DFT results

YbCoO3 (100) surface (space group Pnma), film 10.8 angstroms in thickness by TASK (remark: 4f levels left out) => ionization potential 4.9 eV
TaRuSi (space group Pnma), neutral Ta vacancy, 24-atom cell by optPBE-vdW => mean density of states in a window of roughly ±0.4 eV centred on EF 0.640 states/eV per atom
HfNb2Ga2 (space group P4/mbm), (100) surface, 7.0 Å film by PET-OMAD-S (machine-learned potential) => surface energy 2.4 J/m2
WN (space group Cmcm) by DFT-PBEsol => average volume per atom 10 Å^3/atom; vs experiment: WN (P-6m2): volume = 10.23 Å³/atom (diffraction)
WSi4C5 (space group R3m), carbon-site phosphorus (site 1 of 5), x_P = 6.67% by GFN1-xTB (tight binding) (remark: doubtful: this method may have relaxed the cell to another structure than the given one) => mean density of states in a window of roughly ±0.4 eV centred on EF 0.156 states/eV per atom
Fr2LaAgBr6 (space group Fm-3m), bromine-site chlorine, 1/18 substitution by DD-r2SCANH => theoretical largest Eg near the Fermi energy 5.983 eV, theoretical HOMO-LUMO gap 5.983 eV
KLiCrO4 (space group I-4) by DFT-PBEsol (remark: doubtful: the cell is unstable against strain in DFT) => elastic stiffness c11 41.39 GPa, elastic stiffness c12 20.61 GPa, elastic stiffness c13 22.94 GPa, elastic stiffness c33 33.97 GPa, elastic stiffness c44 -6.59 GPa
CrZn4Ir4 (space group Cm) by optB86b-vdW => net magnetization 0.2 Bohr magnetons per atom
Co2PtNi2, thin (110)-oriented layer, ~7 Å thick, indexed on the ordered crystal's axes, outermost Pt replaced by Al by DFT-HSE06 (remark: doubtful: the cells may be in different spin or electronic states, so their differences needn't come from the stated change) => work function φ 4.3 eV
ZrRhGa (space group P-62m) by PET-OMat-S (machine-learned potential) => formation energy from the elements -0.8 eV/atom
CaCoTeO5 (110) surface (space group C2/c), film 10.1 angstroms in thickness by DFT-HSE06 => net magnetization 0.4 Bohr magnetons per atom
Ba5Zn6 (space group P-6m2) by DFT-r2SCAN => unit cell dimension a 5.941 Å, c lattice constant 11.17 Å, density 5.247 g cm⁻³, mean nearest-neighbor separation 3.097 Å, mean separation ⟨d⟩ between zinc and its 3 closest neighbors 2.737 Å
ordered CdS0.8Se0.2 (space group R-3m) by DFT-r2SCAN => average volume per atom 21 Å^3/atom
Co2Ag3Cu (11-20) surface (space group P3m1), film 4.0 angstroms in thickness by DFT-HSE06 (remark: doubtful: it includes the strain energy of another functional's geometry) => surface energy 0.9 J/m2
Sc5As4Se (space group Immm) by MACE-MPA-0 (machine-learned potential) (remark: without LO-TO splitting) => highest phonon wavenumber at q = 0 (without LO–TO splitting) 243 cm-1
ScHf5N6 (space group C2/m), S substituting for N (site 1 of 2), 1 in 18 by DFT-PBEsol => mean density of states in a window of roughly ±0.4 eV centred on EF 0.302 states/eV per atom
FeRh2Pt (space group I-4m2) by vdW-DF2 => mean density of states in a window of roughly ±0.2 eV centred on EF 1.249 states/eV per atom, mean carrier speed at the Fermi energy 2.718 10⁵ m/s, spin polarisation of the electronic states near the Fermi level -1.77 %, maximum site-projected spin moment 2.872 μ_B
Sn3S4Te2 (space group C2/m) by HSE06+D3(BJ) => formation energy from the elements -0.4 eV/atom
NbNiPt (space group Pmmn) by DFT-PBEsol => unit cell dimension a 3.799 Å, unit-cell parameter b 8.200 Å, c lattice constant 5.460 Å, density 13.54 g cm⁻³, mean nearest-neighbor separation 2.630 Å, mean separation ⟨d⟩ between niobium and its 12 closest neighbors 2.719 Å
Au2AgSn (space group P4/mmm) by DFT-PBEsol => mean density of states in a window of roughly ±0.4 eV centred on EF 0.288 states/eV per atom
ZnHgPb8Se8Te2 (space group Amm2) by DFT-r2SCAN => mean separation ⟨d⟩ between zinc and its 6 closest neighbors 2.934 Å
Ba5SnS6 (space group C2/m), (010) surface, 6.6 Å film by DFT (LDA) => theoretical VBM–CBM gap 0.7 eV
NbRh2Cu (space group P4/mmm) by DFT-r2SCAN => mean density of states in a window of roughly ±0.4 eV centred on EF 0.300 states/eV per atom
Sr2HfZrO6 (space group I4/m) by DFT-r2SCAN => theoretical VBM–CBM gap 4.4 eV